Simulation summary

When BaHfSi3O9 (space group P-6c2) is calculated with r²SCAN, the V/N is 14.2 Å^3/atom. When BaHfSi3O9 (P-6c2) is measured, the volume is 14.20 Å³/atom (diffraction).
When LaSb5O12 (space group R-3m) (-1.2% biaxial strain in the (0001) plane) is calculated with PBEsol, the out-of-plane strain ε_⊥ for the (0001) orientation is 0.849 %.
We ran PBE0 on ceria (CeO2) (space group Fm-3m) and found that its calculated minimum direct band gap is 4.356 eV. Experimentally, CeO2 (Fm-3m) has a smallest direct gap of 3.37 eV (fluorite, powder, diffuse reflectance).
We ran MACE-MPA-0 (machine-learned potential) on Sr3AlNbO7 (space group I4mm) (+1% biaxial strain in the (001) plane, other dimensions held) and found that its E_strain is 2.701 meV per atom and its average in-plane stress (tensile positive) is 3.057 GPa.
We ran PBE on α-MnTe (space group P6_3/mmc) (-1% uniaxial strain along [1-100]) and found that its V/N is 23.1 Å^3/atom. As measured, unstrained MnTe (P63/mmc) has a volume of 25.08 Å³/atom (diffraction).
We ran RPBE+D3 on a 2D slab of Bi2Te2S (+3.6% uniaxial strain along a shortest lattice vector) and found that its ionisation energy is 5.46 eV.
When Zn4InGaO7 (space group P63/mmc) is calculated with r²SCAN, the electron effective mass m* is 0.20 m0.
When half-Heusler LiMgBi (space group F-43m) is calculated with MACE-MPA-0 (machine-learned potential), the V/N is 26.4 Å^3/atom.
When ZrWO5 (space group I4mm) (at 5 GPa) is calculated with PBEsol, the relative volume change is -3.770 %.
We ran PBEsol on a 2D slab of PtSSe (-1% biaxial strain in its plane) (remark: doubtful) and found that its ionisation energy is 6.33 eV.
We ran AM05 on CrTaN2 (space group Cm) (remark: not the ground state) and found that its net spin moment is 0.43 Bohr magnetons per atom.
We ran WC on ScLu2AlO6 (space group R3) and found that its heat of formation is -3.58 eV/atom.